Compound & Space group & System & Theory & Remark & Result & measured \\
\hline
Mg$_2$FeRuP$_4$O$_{14}$ & P$\bar{1}$, No. 2 & - & r2SCAN+rVV10 & - & shear modulus μ 59 GPa; elastic modulus (E) 153 GPa & - \\
HgBi$_2$O$_4$ & P2$_1$/c, No. 14 & - & HSE & - & calculated E$_g$^dir 3.16 eV & - \\
RuTeS & P2$_1$3, No. 198 & - & HSE & - & calculated E$_{gap}$ 1.36 eV & - \\
GaBeAgO$_3$(01$\bar{1}$2) surface & R3m, No. 160 & - & r²SCAN & - & specific surface energy 1.14 J/m2 & - \\
PdSeO3 & P21/m & - & the study of doping limits (r2SCAN+rVV10, against HSE06's band edges) & - & VBM-referenced Fermi energy at the hole-doping limit -0.26 eV & - \\
Y$_6$Dy$_9$H$_4$O$_{15}$F$_{11}$ & Cm, No. 8 & - & HSE & 4f levels left out & calculated E$_{gap}$ 5.61 eV & - \\
AlGaP$_2$ & P$\bar{4}$m2, No. 115 & - & r²SCAN & - & net magnetization 0.00 μB/atom & - \\
Al$_6$Zn$_6$NiGe$_4$P$_{12}$ & I$\bar{4}$3m, No. 217 & - & r²SCAN & - & calculated E$_{gap}$ 0.32 eV & - \\
Mo$_3$ZrO$_8$ & P3m1, No. 156 & - & r²SCAN & - & net magnetization 0.00 μB/atom & - \\
MgSi2O5 & Pbcn & - & r²SCAN & - & bulk modulus 112 GPa & - \\
As₂Cs₆TeZn & R3̄m & - & r2SCAN+rVV10 & - & density ρ 3.91 g/cm^3; E$_{hull}$ (compound itself excluded from the hull) 7 meV atom⁻¹; cohesive energy (E$_{coh}$) 2.28 eV atom⁻¹ & - \\
SrCsSb(100) surface & Pnma, No. 62 & - & HSE06, as a correction to r2SCAN+rVV10 & edges about 0.3 eV deeper on a face of like energy & ionization potential from the HSE06 hybrid functional 2.68 eV; EA (HSE06, most stable surface) 0.49 eV & - \\
Re$_2$Cu$_5$O$_{10}$ & P$\bar{1}$, No. 2 & - & r²SCAN & - & surface energy weighted by Wulff facet area fractions 0.24 J/m2; Wulff area fraction of the main facet family 38 %; degree of flatness of the equilibrium particle shape 1.23; elongation ratio of the Wulff shape 1.18; particle sphericity from the Wulff construction 0.87; E$_{form}$ (5 nm NP) -1.092 eV atom⁻¹ & - \\
PbAlPt$_6$ & I4/mmm, No. 139 & - & r²SCAN & - & cell volume per atom 17.6 A^3/atom & - \\
MgSiO$_3$ & P$\bar{1}$, No. 2 & - & r²SCAN & - & formation enthalpy -3.03 eV atom⁻¹ & MgSiO3 (phase not stated): formation enthalpy = -370.2 kcal/mol, or -3.211 eV/atom (298 K) \\
Bi$_2$Te$_3$ & R$\bar{3}$m, No. 166 & - & r2SCAN+rVV10 & - & cell volume per atom 38.1 A^3/atom & volume = 33.95 Å³/atom (diffraction) \\
RuHf$_{16}$Zn$_{15}$O$_{48}$ & P1, No. 1 & - & HSE & - & formation enthalpy -2.70 eV atom⁻¹ & - \\
VB3 & P63/mmc & (10-13) surface & r²SCAN & - & specific surface energy 2.98 J/m2 & - \\
PtNiRa$_2$O$_6$ & P$\bar{3}$m1, No. 164 & - & r2SCAN+U & - & formation enthalpy -1.79 eV atom⁻¹ & - \\
Ac$_4$Si$_2$AsO$_8$Br & P2$_1$/m, No. 11 & - & r2SCAN+rVV10 & - & net magnetization 0.00 μB/atom & - \\
LiCs$_3$Ge$_4$O$_{10}$ & P$\bar{4}$2$_1$m, No. 113 & - & derived from HSE06, and from the study of self-trapping (r2SCAN, with the carrier's self-interaction removed), with any spin-orbit correction & - & calculated E$_g$ (incl. any SOC shift) − STH level depth 2.48 eV & - \\
AgInGeSe2S2 & C2 & - & r²SCAN & - & shear modulus μ 14 GPa; elastic modulus (E) 36 GPa & - \\
Sn$_3$TiO$_5$ & Pmc2$_1$, No. 26 & - & HSEsol & - & calculated E$_g$^dir 2.29 eV; density ρ 5.98 g/cm^3; E$_{hull}$ (compound itself excluded from the hull) 95 meV atom⁻¹ & - \\
AlCaNaH$_2$F$_4$ & P321, No. 150 & - & r2SCAN+rVV10 & - & formation enthalpy -2.69 eV atom⁻¹ & - \\
spinel Co$_2$MgO$_4$ & - & - & r2SCAN+U & - & density ρ 5.18 g/cm^3; E$_{hull}$ (compound itself excluded from the hull) -17 meV atom⁻¹ & - \\
WZn$_3$N$_4$ & Pmn2$_1$, No. 31 & - & G0W0@r2SCAN (with r2SCAN's spin-orbit coupling added) & - & calculated direct QP gap (G₀W₀+SOC) 4.03 eV; calculated G0W0+SOC direct–fundamental gap difference 0.24 eV & - \\
MnN & F$\bar{4}$3m, No. 216 & - & r2SCAN+rVV10 & - & density ρ 5.27 g/cm^3; cohesive energy (E$_{coh}$) 4.62 eV atom⁻¹; electronic density of states at the Fermi level N(E$_F$) 0.704 per eV per atom & - \\
Nb$_4$Ta$_8$N$_{11}$(10$\bar{1}$4) surface & R$\bar{3}$m, No. 166 & - & r²SCAN & - & WF 4.85 eV & - \\
InBrCl2 & P42/mnm & (101) surface, atoms: as cut & r2SCAN+rVV10 & - & ionisation potential from a semi-local functional 6.54 eV; electron affinity (semilocal DFT) 4.18 eV & - \\
Ga$_2$Si$_2$O$_7$ & C2/c, No. 15 & - & a search for surface states (r2SCAN) & may differ on a face or cut of like energy & calculated total extent of surface states into the band gap 0.63 eV; calculated in-gap extent of occupied surface states above the bulk VBM 0.08 eV; calculated extension of empty surface states into the gap from the conduction band edge 0.55 eV & - \\
CrHf2N4 & Pbam & - & r²SCAN & - & density ρ 10.32 g/cm^3; E$_{hull}$ (compound itself excluded from the hull) 155 meV atom⁻¹; cohesive energy (E$_{coh}$) 6.39 eV atom⁻¹; electronic density of states at the Fermi level N(E$_F$) 0.25 per eV per atom & - \\
hexagonal La$_2$O$_3$ & P$\bar{3}$m1, No. 164 & - & PBE0 & - & calculated E$_{gap}$ 6.03 eV & band gap = 6.0 eV (indirect, approximate) \\